MACE-MPA-0 (machine-learned potential) gives barium strontium vanadium sulfide (BaSrV2S6) (space group P-6m2, no. 187) a volume of 21.6 Å³ per atom.
GGA-PBEsol gives the Ta-Nb-Sn compound Ta3Nb3Sn2 (space group Pmm2, no. 25) a volume of 18.2 Å³ per atom.
GGA-PBEsol predicts that the Co-Pd compound Co11Pd3 (space group P3m1, no. 156) (ε_biax = -1.2% in the (0001) plane) has a volume of 11.3 Å³ per atom.
rigid-ion Morse (force field) gives iron(III) oxide (space group R-3c, no. 167) (ε_biax = +1.5% in the (10-10) plane) a volume of 9.7 Å³ per atom. When unstrained Fe2O3 (C2/c) is measured, the volume is 10.07 Å³/atom (293 K, diffraction).
GGA-PBE predicts that InBN2 (space group R3m) (at 4 GPa) has a volume of 10.5 Å³ per atom.
PBE+U predicts that Ag2 Fe1 O4 Si1 (space group Pc, no. 7) has a volume of 13.8 Å³ per atom.
GFN1-xTB (tight binding) predicts that simple cubic tin (initial space group: Pm-3m) has a volume of 24.4 Å³ per atom. Experiment gives Sn (I41/amd) a volume of 27.05 Å³/atom (diffraction).
PBE+U predicts that Gd3OSF5 (space group Pm) has a volume of 15.0 Å³ per atom.
SevenNet-0 (machine-learned potential) gives calcium zirconium tin oxide (Ca2ZrSnO6) (space group I4/m, no. 87) a volume of 13.3 Å³ per atom.
DFT-LDA predicts that K2NiF4-type Sr2ZrO4 has a volume of 14.8 Å³ per atom.
MACE-MPA-0 (machine-learned potential) predicts that GeZrSi2O8 (space group I-4) has a volume of 9.9 Å³ per atom.
r²SCAN predicts that tantalum vanadium oxide (Ta3VO10) (space group Pm, no. 6) (ε_biax = +0.75% in the (100) plane) has a volume of 13.5 Å³ per atom.